DFT results

HSE06 hybrid DFT gives nitratine (NaNO3) [R-3c] a theoretical min. direct gap of 5.36 eV. r²SCAN+U predicts that W2CuLi2O8 [P-1] has a mean atomic volume of 11 A^3/atom. Experiment gives it a volume of 10.64 Å³/atom (diffraction).